Ni(NO$_{3}$)$_{2}$ in Pa$\bar{3}$, cubic was studied in r2SCAN+U, where its formation energy equals -0.60 eV per atom. In the lab, Ni(NO3)2 (phase not stated) shows a formation enthalpy of -99.2 kcal/mol (298 K).
BaSc$_{4}$GeN$_{3}$ in Cmcm, orthorhombic was studied in r2SCAN meta-GGA, where its formation energy equals -1.64 eV per atom.
Within r2SCAN meta-GGA, NaZr8TaC8Sb2 in R-3m is found to have a formation energy of -0.89 eV per atom.
Within PBE0, ZnBeF4 in I41/amd is found to have a formation energy of -2.89 eV per atom.
Nb$_{7}$Ru$_{6}$B$_{8}$ in P6/m, hexagonal was studied in r2SCAN meta-GGA, where its formation energy equals -0.67 eV per atom.
Within r2SCAN meta-GGA, Ir$_{2}$Ga in P2/m, monoclinic is found to have a formation energy of -0.26 eV per atom.
Pt$_{4}$SnSb$_{3}$ in P6$_{3}$/mmc, hexagonal was studied in r2SCAN meta-GGA, where its formation energy equals -0.47 eV per atom.
MgHfF$_{6}$ in Fm$\bar{3}$m, cubic was studied in r2SCAN meta-GGA, where its formation energy equals -4.00 eV per atom.
In2Ti4N3 in R-3m was studied in r2SCAN meta-GGA, where its formation energy equals -1.39 eV per atom.
Tl$_{2}$O$_{3}$ in Ia$\bar{3}$, cubic (no spin) was studied in HSE06 hybrid DFT, where its formation energy equals -0.58 eV per atom. In the lab, Tl2O3 (Ia-3) shows a formation enthalpy of -390 kJ/mol (298 K, Kubaschewski thermochemical tables).
Within r2SCAN meta-GGA, NiB in I4$_{1}$/amd, tetragonal is found to have a formation energy of -0.23 eV per atom. When NiB (orthorhombic, Cmcm) is measured, the formation enthalpy is -46.4 kJ/mol (298 K).
Ti3C in R-3m was studied in DFT (PBEsol), where its formation energy equals -0.51 eV per atom.
Within r2SCAN meta-GGA, La2MoO6 in I41/acd is found to have a formation energy of -3.18 eV per atom.
AgHfSbSe$_{4}$ in P4$_{1}$22, tetragonal was studied in HSE06 hybrid DFT, where its formation energy equals -0.80 eV per atom.
LaSiO$_{3}$ in P2$_{1}$/c, monoclinic (no spin) was studied in r2SCAN meta-GGA, where its formation energy equals -3.17 eV per atom.
Sr2Ce2O5 in Cmcm was studied in r2SCANh, where its formation energy equals -3.38 eV per atom.
NiAu$_{11}$Tl$_{5}$GeAs$_{4}$P$_{8}$ in Pm, monoclinic was studied in DFT-LDA, where its formation energy equals -0.07 eV per atom.
CaSnF$_{6}$ in P$\bar{3}$1c, trigonal was studied in rev-vdW-DF2, where its formation energy equals -3.15 eV per atom.
Within r2SCAN meta-GGA, La$_{2}$Ni$_{2}$In in Cmmm, orthorhombic is found to have a formation energy of -0.45 eV per atom.
Cu$_{12}$SnSi$_{5}$O$_{18}$ in P1, triclinic (no spin) was studied in B3LYP, where its formation energy equals -1.59 eV per atom.
DyMn$_{4}$Al$_{8}$ in I4/mmm, tetragonal was studied in r2SCAN meta-GGA, where its formation energy equals -0.37 eV per atom.
Within r2SCAN meta-GGA, LuVO$_{3}$ in Pnma, orthorhombic is found to have a formation energy of -3.27 eV per atom.
Sr$_{2}$CoRuO$_{6}$ in P4/mbm, tetragonal was studied in r2SCAN meta-GGA, where its formation energy equals -2.06 eV per atom.
Within r2SCAN+rVV10, NH$_{4}$Mo$_{6}$S$_{12}$·3NH$_{3}$ in Pm, monoclinic is found to have a formation energy of -0.67 eV per atom.